Computed values

Crystal & Space group & Case & Method & Remark & Result & observed \\
\hline
ordered InAs$_{0.75}$P$_{0.25}$ & P$\bar{4}$3m, No. 215 & - & the study of doping limits (r2SCAN+rVV10, against HSE06's band edges) & - & E$_{CBM}$ − E$_{pin}$ for n-type doping -1.13 eV; p-type pinning energy relative to the VBM -0.54 eV; lower of the n-type and p-type doping limits -1.13 eV & - \\
Y$_{16}$Mo$_{15}$O$_{48}$As & P$\bar{1}$, No. 2 & (1$\bar{1}$0) facet & r2SCAN+U & may be polar & surface formation energy 1.5 J/m2 & - \\
SbTe$_{2}$Se$_{6}$ & C2/m, No. 12 & (20$\bar{1}$) facet & r2SCAN+D4 & - & WF 5.4 eV & - \\
MnIn24Si23O72 & P312 & - & HSE & - & calculated bandgap energy 4.0 eV & - \\
Mn$_{5}$Sr$_{5}$O$_{13}$ & P4/m, No. 83 & - & r2SCAN+U & - & V/N 12 Å³ per atom & volume = 12.29 Å³/atom (293 K, diffraction) \\
cubic strontium stannate & Pm$\bar{3}$m, No. 221 & - & DD-RSH-CAM & - & calculated band gap energy E$_{g}$ from DD-RSH-CAM 4.66 eV & SrSnO3 (Pnma): optical gap = 4.1 eV (roughly, an indirect gap, at an unstated temperature) \\
Mg2B2O5 & P-1 & - & HSE & - & enthalpy of formation -2.7 eV atom⁻¹ & - \\
TiTc2Sb & Fm-3m & (100) surface & GGA-PBEsol & - & surface formation energy 2.4 J/m2 & - \\
anti-CdCl2-type diyttrium carbide & - & compare: elements & DFT-LDA & - & LDA equilibrium volume 21.65 Å³ per atom; E$_{form}$ calculated within the LDA -0.329 eV atom⁻¹; maximum local magnetic moment (LDA) 0.00 μ_B & volume = 22.71 Å³/atom (diffraction) \\
Al$_{3}$YN$_{4}$ & Cm, No. 8 & - & r²SCAN & - & ρ 3.83 g cm⁻³; energy above the lowest-energy combination of other phases 275 meV atom⁻¹ & - \\
UPr$_{5}$N$_{6}$ & C2/m, No. 12 & neutral nitrogen vacancy & r2SCAN+rVV10 & 4f moments left out & change in total cell magnetization due to one vacancy -0.21 μ_B & - \\
Al$_{2}$Ti & I4$_{1}$/amd, No. 141 & - & r²SCAN & - & ρ 3.59 g cm⁻³; energy above the lowest-energy combination of other phases -20 meV atom⁻¹; atomisation energy per atom 4.43 eV atom⁻¹; DOS at the Fermi level 0.33 per eV per atom & density = 3.512 g/cm³ (X-ray density) \\